{"formula": "In5NSb4", "sg": "R3m", "xc": "PET-OMat-S (machine-learned potential)", "energy of formation [eV per atom]": 0.13}
{"formula": "Mg4Ga2O7", "sg": "P63/mmc", "xc": "PBEsol", "hole mass (harmonic mean over directions) [m_e]": 2.530}
{"formula": "δ-tungsten mononitride", "case": "biaxially strained by +2% in the (0001) plane", "xc": "LDA", "strain normal to the (0001) plane [%]": -1.461}
{"formula": "TiWRuCo", "sg": "P4mm", "xc": "PET-OMat-S (machine-learned potential)", "energy of formation [eV per atom]": -0.18}
{"formula": "La2SiGe", "sg": "Pmn21", "xc": "SevenNet-l3i5 (machine-learned potential)", "shear modulus (Hill average) [GPa]": 25.45, "Young's modulus (Hill average) [GPa]": 67.23}
{"formula": "Cd2SSe", "sg": "P4/mmm", "case": "at 8 GPa", "xc": "PBE+D3", "volume [Å³ per atom]": 19.8}
{"formula": "Mg4Hf2SiGeN8", "sg": "P1", "xc": "SevenNet-l3i5 (machine-learned potential)", "bulk modulus [GPa]": 141}
{"formula": "SnGe", "sg": "I-4m2", "case": "uniaxial [110] strain of +2%, laterally clamped", "xc": "LDA", "remark": "doubtful: it includes the strain energy of another functional's geometry", "energy relative to the unstrained cell [meV/atom]": 8.196}
{"formula": "SiNiGe", "sg": "P63/mmc", "xc": "PET-OMat-S (machine-learned potential)", "lowest optical phonon at the zone centre (negative if imaginary) [cm⁻¹]": -126.3}
{"formula": "SrSn2As2", "sg": "R-3m", "case": "on the lattice of NaSn2As2", "xc": "r²SCAN", "mean distance to the nearest neighbour [Å]": 2.794, "mean distance from the Sr site to its 6 nearest neighbours [Å]": 3.086}
{"formula": "ZrSnS3Se", "sg": "P3m1", "case": "+1.5% uniaxial strain along [1-100]", "xc": "PBE+D3(BJ)", "hole mass (harmonic mean over directions) [m_e]": 0.306, "energy relative to the unstrained cell [meV/atom]": 1.770, "uniaxial stress, positive in tension [GPa]": 1.698}
{"formula": "HfZr2TiO8", "sg": "I-42m", "case": "uniaxial strain ∥ [100]: +3%", "xc": "r²SCAN", "mean electron mass [electron masses]": 2.88}
{"formula": "Ga4TeSe2S", "sg": "P3m1", "xc": "LDA", "calculated band gap [eV]": 0.55}
{"formula": "ScInN2", "sg": "R-3m", "xc": "HSEsol", "calculated band gap [eV]": 2.09}
{"formula": "Li2AgAl", "sg": "Fm-3m", "case": "at the lattice parameters of Li2AgSn", "xc": "LDA", "remark": "without LO-TO splitting", "top optical phonon [cm⁻¹]": 363}
{"formula": "ScInSi2O7", "sg": "C2/m", "xc": "PBEsol", "energy relative to the C2 order [meV/atom]": -1.729}
{"formula": "barium selenate", "sg": "F-43m", "case": "at 5 GPa", "xc": "PET-OMat-S (machine-learned potential)", "volume [Å³ per atom]": 17.4, "expt.": "BaSeO4 (Pnma) at ambient pressure: volume = 15.63 Å³/atom (293 K, diffraction)"}
{"formula": "LiFeC2O6", "sg": "R32", "case": "+0.75% uniaxial strain along [0001]", "xc": "PBE", "volume [Å³ per atom]": 10.1}
{"formula": "NaLiSe", "sg": "F-43m", "case": "-0.75% biaxial strain in the (001) plane", "xc": "PBE", "static permittivity": 8.5}
{"formula": "RbBiO3", "sg": "Pm-3m", "xc": "LDA", "density of states within about 0.2 eV of the Fermi level [states/eV per atom]": 0.419, "shear modulus (Hill average) [GPa]": 74.17, "Young's modulus (Hill average) [GPa]": 176.0, "elastic constant C11 [GPa]": 237.4, "elastic constant C12 [GPa]": 21.66, "elastic constant C44 [GPa]": 57.49}
{"formula": "zinc-blende ZnTe", "xc": "HSE06@PBE", "calculated band gap [eV]": 2.08, "expt.": "band gap = 2.26 eV"}
{"formula": "Fe2Co2Ni", "sg": "R3m", "case": "biaxially strained by -1.5% in the (0001) plane", "xc": "SevenNet-0 (machine-learned potential)", "energy relative to the unstrained cell [meV/atom]": 2.208, "mean in-plane stress, positive in tension [GPa]": -1.200}
{"formula": "hexagonal GST-147", "sg": "P-3m1", "xc": "rev-vdW-DF2", "lattice constant a [Å]": 4.304, "lattice constant c [Å]": 23.68, "density [g/cm³]": 6.350, "mean distance to the nearest neighbour [Å]": 3.032, "expt.": "a = 4.24, c = 23.8 Å (hexagonal layered 12-layer stack, powder X-ray diffraction), density = 6.503 g/cm³ (trigonal, calculated from lattice parameters)"}
{"formula": "Ni4GeSi3", "sg": "Pm", "case": "biaxially strained by -1.5% in the (001) plane", "xc": "PET-OMat-S (machine-learned potential)", "volume [Å³ per atom]": 12.3}